Calculated properties

With PBEsol, we obtain for ordered Si0.5Ge0.5 (Pmma) a mean atomic volume of 21.3 Å³/atom.
Calculations on AgScS2 (P-3m1) with PBEsol yield a direction-averaged hole mass mh (harmonic mean) of 0.319 m0, a G_Hill of 24.36 GPa, an isotropic Young's modulus in the Voigt–Reuss–Hill (VRH) scheme of 66.72 GPa, a second-order elastic constant C11 of 135.1 GPa and a second-order elastic constant C12 of 59.17 GPa.
With PBEsol, we obtain for Ca2MgNi2 (Immm) a formation energy per atom of -0.12 eV/atom.
With PBEsol, we obtain for Pb2SnCGe2 (I-4m2) (under +1.8% shear between [001] and [110]) a density of states N(E) averaged over approximately EF ± 0.2 eV of 0.293 states/eV per atom, an elastic strain energy of 0.810 meV/atom and a shear stress σs of 0.556 GPa.
Calculations on cubic AlNaCs2F6 (Fm-3m) (+2% biaxial strain in (001), no Poisson relaxation) with HSE06 yield a calculated min. direct gap of 8.720 eV, an elastic strain energy of 3.040 meV/atom and an average in-plane normal stress (+ tensile, − compressive) of 1.398 GPa.
With HSE06, we obtain for PbCuAg2Te4 (I-42m) a calculated energy gap of 0.00 eV.
With HSE06, we obtain for hexagonal niobium diboride (remark: doubtful: it includes the strain energy of another functional's geometry) a formation energy per atom of -0.81 eV/atom. Measurements on NbB2 (P6/mmm) find a formation enthalpy of -198 kJ/mol (298 K, calorimetry).
Calculations on AlGa2Y4 (R-3m) with LDA yield a density of states N(E) averaged over approximately EF ± 0.2 eV of 0.866 states/eV per atom.
Calculations on hexagonal Pd2Ge (P-62m) ((0001) in-plane biaxial strain of -1%) with PBEsol yield a density of states N(E) averaged over approximately EF ± 0.2 eV of 0.216 states/eV per atom, an elastic strain energy of 0.483 meV/atom and an average in-plane normal stress (+ tensile, − compressive) of -0.931 GPa.
With optB88-vdW, we obtain for Ca6La3SrBa2 (I4mm) ((110) in-plane biaxial strain of +3%) (remark: doubtful: it relaxed to a cell whose proportions differ from the given one's by over 8%) a calculated energy gap of 0.00 eV.
Calculations on AuIn (Pm-3m) with LDA (remark: without LO-TO splitting) yield a highest Γ-point phonon frequency of 89 1/cm.
Calculations on ordered Hf0.5Ti0.5O2 (I4_1md) (uniaxial strain ∥ [001]: +1.2%) with HSE06 (remark: without LO-TO splitting) yield a highest Γ-point phonon frequency of 820 1/cm.